DFT results

hexagonal lanthanum aluminum germanide (P6/mmm) (in the LaGaGe lattice) was studied in PBEsol, where its ρ × λ parallel to the c axis equals 29.93 10⁻¹⁶ Ω m². Y3Ru2Ni (P4/mmm) was studied in r²SCAN, where its heat of formation equals -0.36 eV atom⁻¹. Within PET-MAD-S 1.6 (machine-learned potential), Ni2In-type magnesium silicide is found to have an atomic volume of 19.2 Å^3/atom. As measured, Mg2Si (Fm-3m) has a volume of 21.22 Å³/atom (diffraction). Within PBEsol, chalcopyrite-type zinc silicon phosphide (+1.5% biaxial (001) strain at constant perpendicular cell length) is found to have a calculated bandgap of 1.13 eV. In experiments on ZnSiP2 (chalcopyrite, I-42d), the band gap is 2.1 eV (earlier experiments on single crystals). trigonal HfZrSe<sub>2</sub>Te<sub>2</sub> (P-3m1) was studied in r²SCAN+D3(BJ), where its a equals 3.845 angstrom, its c-axis length equals 13.08 angstrom, its density ρ equals 6.773 g/cm³, its nearest-neighbor distance averaged over all atoms equals 2.785 angstrom, its shortest bond length from Hf to its first coordination sphere equals 2.689 angstrom and its d<sub>max</sub> from Hf to its first coordination shell equals 2.689 angstrom. BaIn2 (P6/mmm) was studied in MS-B86bl, where its heat of formation equals -0.50 eV atom⁻¹. Within HSE12s, orthorhombic SnGeSi<sub>6</sub> (Amm2) is found to have a calculated bandgap of 0.55 eV. tetragonal Sr<sub>3</sub>Ga<sub>2</sub>O<sub>6</sub> (I4/mmm) was studied in SevenNet-0 (machine-learned potential), where its heat of formation equals -2.43 eV atom⁻¹. monoclinic potassium aurate (C2/m) was studied in HLE17, where its average electron effective mass equals 1.24 m0. Within PBEsol, trigonal CsPbIrH<sub>6</sub> (P3m1) is found to have a static ε<sub>r</sub> of 18.6. tetragonal VPd (P4/nmm) was studied in r²SCAN, where its atomic volume equals 14.1 Å^3/atom. Within r²SCAN, orthorhombic Ga<sub>4</sub>PAsSb<sub>2</sub> (Amm2) is found to have an a of 4.134 angstrom, a b-axis lattice constant of 8.265 angstrom, a c-axis length of 11.71 angstrom, a density ρ of 5.217 g/cm³, a nearest-neighbor distance averaged over all atoms of 2.482 angstrom and an average bond length from Ga to its 4 closest atoms of 2.535 angstrom. Within r²SCAN+D3(BJ)-ATM, tetragonal In<sub>5</sub>N<sub>2</sub>As<sub>3</sub> (I-4m2) is found to have an atomic volume of 22.2 Å^3/atom. Within PBEsol+DMFT, cubic HfTi<sub>3</sub>CN<sub>3</sub> (Pm-3m) (in the HfZr<sub>3</sub>CN<sub>3</sub> lattice) is found to have a largest screened d-shell local moment in the paramagnetic phase of 0.140 μB, a maximum equal-time d-shell moment of 1.458 μB and a quasiparticle mass enhancement 1/Z of 1.218. orthorhombic GaAuO<sub>3</sub> (Cmmm) was studied in HSE06, where its calculated bandgap equals 2.70 eV. AlN (F-43m) (+1% biaxial strain in the (001) plane) was studied in SCAN, where its strain energy E<sub>s</sub> equals 1.992 meV/atom and its average in-plane stress (σ<sub>xx</sub> + σ<sub>yy</sub>)/2 (tensile > 0) equals 3.068 GPa. tetragonal Nb<sub>3</sub>C<sub>2</sub> (P4/mbm) was studied in r²SCAN+SOC, where its atomic volume equals 12.1 Å^3/atom. InAl2P3 (P3m1) (+0.5% biaxial strain in the (0001) plane) was studied in PBEsol, where its calculated bandgap equals 1.21 eV. Within PBEsol, tetragonal MoIrZn (P4mm) is found to have a c<sub>33</sub> of 254.2 GPa, a c<sub>44</sub> of 144.9 GPa, a polarization-averaged intraband plasma energy of 5.190 eV, a Drude plasma frequency for light polarized in the basal plane of 5.858 eV, a Drude plasma frequency for light polarized along c of 3.486 eV and a directionally averaged resistivity–mean free path product of 11.92 10⁻¹⁶ Ω m². ThCr2Si2-type SrCo<sub>2</sub>Si<sub>2</sub> (+1% biaxial (001) strain at constant perpendicular cell length) was studied in SOGGA, where its D(E) averaged from about 0.2 eV below to about 0.2 eV above E<sub>F</sub> equals 0.526 states/eV per atom, its strain energy E<sub>s</sub> equals 2.792 meV/atom and its average in-plane stress (σ<sub>xx</sub> + σ<sub>yy</sub>)/2 (tensile > 0) equals 2.752 GPa. Within r²SCAN, tetragonal magnesium germanium arsenide (I-42d) is found to have a heat of formation of -0.36 eV atom⁻¹. Within PET-OMAD-S (machine-learned potential), RuIr2 (P-3m1) is found to have a modulus of rigidity (Hill average) of 250.8 GPa, an aggregate Young's modulus Y (VRH) of 611.1 GPa, a c<sub>11</sub> of 720.0 GPa, a c<sub>12</sub> of 195.5 GPa, a c<sub>13</sub> of 172.1 GPa and a c<sub>33</sub> of 733.6 GPa. Within MS-PBEl, Rb2HgF6 (Fm-3m) is found to have a heat of formation of -1.67 eV atom⁻¹. Within HSE06, tetragonal HgSnS<sub>2</sub> (P4/mmm) (remark: doubtful: it includes the strain energy of another functional's geometry) is found to have a heat of formation of -0.19 eV atom⁻¹.